DFT results

Crystal; Symmetry; Case; Method; Average volume per atom [Å^3/atom]; expt.
Ti2OF5; I4/mmm; -; r2SCAN; 14; -
(V0.25Fe0.75)2O3; R-3c, rhombohedral; random mixed crystal; r2SCAN+U; 10; -
Mg0.75Zn0.25WO4; P2/c; random alloy; r2SCAN; 11; -
Pb0.867Ge0.133Se; Fm-3m, cubic; random mixed crystal; r2SCAN+rVV10; 28; -
Y0.875Ca0.125TiO3; Pnma, orthorhombic; random mixed crystal; r2SCAN+U; 12; -
hexagonal tungsten mononitride; P-6m2, hexagonal; -; r2SCAN; 10; volume 10.23 Å³/atom (diffraction)
Sr2CuGa; R3m, rhombohedral; -; r2SCAN+rVV10; 33; -
Ca2GaAlO5; Ima2, orthorhombic; random mixed crystal; r2SCAN; 12; -
VNi3Al2; P4/mmm, tetragonal; -; r2SCAN; 12; -
sillenite-type Bi12VO20; -; -; r2SCAN+U; 16; -
C14H20Br3IN2; C2/c, monoclinic; -; r2SCAN+rVV10; 12; -
V0.5Ru0.5O2; Pmma, orthorhombic; random mixed crystal; r2SCAN+U; 10; -